DFT results

DFT-r2SCAN predicts that monoclinic MnZnSb (P2₁/m) has an atomic volume of 19 Å3/atom. When Ba2ZrO4 (I4/mmm) is measured, the volume is 17.16 Å³/atom (diffraction). r2SCAN+rVV10 gives K2NiF4-type Ba₂ZrO₄ an atomic volume of 17 Å3/atom. As measured, P (Cmce) has a volume of 19.03 Å³/atom (293 K, diffraction). r2SCAN+rVV10 gives monoclinic phosphorus (P) (C2/m) an atomic volume of 26 Å3/atom. DFT-r2SCAN predicts that tetragonal Ba₃YMg₄ (P4/mmm) has an atomic volume of 38 Å3/atom. DFT-r2SCAN gives orthorhombic Ni₃Sn₂Sb (Cmcm) an atomic volume of 17 Å3/atom. optB86b-vdW gives trigonal Pt₁₇BO₃₆ (P-3m1) an atomic volume of 12 Å3/atom. HSEsol predicts that tetragonal Ag₁₆BiGa₇Al₈Se₃₂ (I-4) has an atomic volume of 24 Å3/atom. DFT-r2SCAN predicts that monoclinic Y₅PdSe₄ (C2/m) has an atomic volume of 24 Å3/atom. As measured, RuSb (Pnma) has a volume of 18.15 Å³/atom (diffraction). r2SCAN+rVV10 predicts that orthorhombic RuSb (Pnma) has an atomic volume of 18 Å3/atom. DFT-r2SCAN predicts that tetragonal ScHf₅Si₄ (P4/m) has an atomic volume of 18 Å3/atom. BEEF-vdW gives TiPt6Ga (P4/mmm) an atomic volume of 16 Å3/atom. DFT-r2SCAN predicts that Si12CO24 (P1) (no spin) has an atomic volume of 18 Å3/atom. In the lab, Ni (Fm-3m) shows a volume of 10.94 Å³/atom (293 K, diffraction). DFT-r2SCAN predicts that Ni (Fm-3m) (no spin) has an atomic volume of 10 Å3/atom. When VB (Cmcm) is measured, the volume is 9.43 Å³/atom (diffraction). DFT-r2SCAN predicts that orthorhombic vanadium monoboride (VB) (Pnma) has an atomic volume of 9 Å3/atom. r2SCAN+rVV10 gives tetragonal Hf₂Ag (I4/mcm) an atomic volume of 20 Å3/atom. r2SCAN+U gives Sr16Co7InNb8O48 (Fm-3m) an atomic volume of 12 Å3/atom.